First-principles data

Ba2SiGeTe6 (space group P1, No. 1)
functional: r2SCAN meta-GGA
cell volume per atom: 38.1 Å^3/atom

NbC (space group P63/mmc, No. 194)
functional: r2SCAN meta-GGA
cell volume per atom: 11.2 Å^3/atom
measured: NbC (Fm-3m): volume = 11.16 Å³/atom (diffraction)

Al2NiNd (space group Cmcm, No. 63)
functional: DFT (PBEsol)
cell volume per atom: 18.2 Å^3/atom

SrMnAl6 (space group P4/mmm)
functional: DFT-LDA
cell volume per atom: 18.8 Å^3/atom

VLaGeN (space group P4/nmm, No. 129)
functional: r2SCAN meta-GGA
cell volume per atom: 16.9 Å^3/atom

HfS3 (space group P21/m, No. 11), -3% uniaxial strain along [100]
functional: r2SCAN+D3(BJ)
cell volume per atom: 19.8 Å^3/atom

V3IrRh (space group Cmcm)
functional: r2SCAN meta-GGA
cell volume per atom: 13.6 Å^3/atom

Pb3Sn3STe5 (space group Cm, No. 8)
functional: PET-OMat-S (machine-learned potential)
cell volume per atom: 33.4 Å^3/atom

AlTiO3 (space group Pnma, No. 62), -3% uniaxial strain along [010]
functional: r2SCAN meta-GGA
cell volume per atom: 8.8 Å^3/atom

MnAl (space group Pm-3m), +0.75% uniaxial strain along [111]
functional: DFT-LDA
cell volume per atom: 11.9 Å^3/atom

Ag2HgGeSe4 (space group Pmn21), -1% biaxial strain in the (001) plane
functional: r2SCAN meta-GGA
cell volume per atom: 26.3 Å^3/atom

Ni3Fe4 (space group I4/mmm, No. 139), -2.4% uniaxial strain along [001]
functional: EAM (force field)
remark: doubtful: it relaxed to a cell whose proportions differ from the given one's by over 8%
cell volume per atom: 10.8 Å^3/atom

Hg3SeTe2 (space group Cm, No. 8), Imm2 order
functional: r2SCAN meta-GGA
cell volume per atom: 33.5 Å^3/atom

NaRbCsAs (space group P63mc, No. 186), at 1 GPa
functional: HSE06 hybrid DFT
cell volume per atom: 36.2 Å^3/atom

BiZnSrH (space group P3m1, No. 156)
functional: DFT (PBEsol)
cell volume per atom: 21.7 Å^3/atom

C14H20AuF12N2O2 (space group P2/c)
functional: LDA+U
cell volume per atom: 8.5 Å^3/atom

NiPdGe2 (space group P21/m, No. 11), at 12 GPa
functional: r2SCAN meta-GGA
cell volume per atom: 13.7 Å^3/atom

K5AgAs2 (space group R-3m)
functional: r2SCAN meta-GGA
cell volume per atom: 32.3 Å^3/atom

Mg2CuGaSe4 (space group Ama2)
functional: r2SCAN meta-GGA
cell volume per atom: 24.0 Å^3/atom

SrCd2YTe4 (space group P2/m)
functional: HSE06 hybrid DFT
cell volume per atom: 32.2 Å^3/atom

Hg2Pb2S3Te (space group Amm2, No. 38)
functional: r2SCAN meta-GGA
cell volume per atom: 31.1 Å^3/atom

stannite-type ZnCu2GeS4, +3% uniaxial strain along [001]
functional: DFT (PBEsol)
cell volume per atom: 18.4 Å^3/atom

Mo3SSe5 (space group Cm)
functional: r2SCAN+D3(BJ)
cell volume per atom: 20.1 Å^3/atom

AlIn2PAs2 (space group P-3m1, No. 164)
functional: DFT (PBEsol)
cell volume per atom: 20.4 Å^3/atom

RuP4 (space group C2221, No. 20)
functional: BLYP
cell volume per atom: 17.0 Å^3/atom
measured: RuP4 (P-1): volume = 15.44 Å³/atom (diffraction)

Cu3LaO4 (space group Pm-3n, No. 223), at 12 GPa
functional: r2SCAN meta-GGA
cell volume per atom: 11.1 Å^3/atom

Cu5AgNi (space group R3m, No. 160), +1% biaxial strain in the (0001) plane
functional: HSE06 hybrid DFT
cell volume per atom: 12.8 Å^3/atom

NiAlMo8Ti2 (space group P-1, No. 2), at 3 GPa
functional: r2SCAN meta-GGA
cell volume per atom: 15.0 Å^3/atom

anatase-type SnO2 (space group I41/amd)
functional: HSE06 hybrid DFT
cell volume per atom: 13.6 Å^3/atom
measured: SnO2 (P42/mnm): volume = 11.92 Å³/atom (diffraction)

CrMn3Ni2 (space group Amm2), +1.6% biaxial strain in the (001) plane
functional: MEAM (force field)
cell volume per atom: 12.1 Å^3/atom

MoAl (space group Pmma)
functional: PET-OMAD-S (machine-learned potential)
cell volume per atom: 14.9 Å^3/atom

Al6CuRu2 (space group C2/m, No. 12), C2/m order
functional: DFT (PBEsol)
cell volume per atom: 16.3 Å^3/atom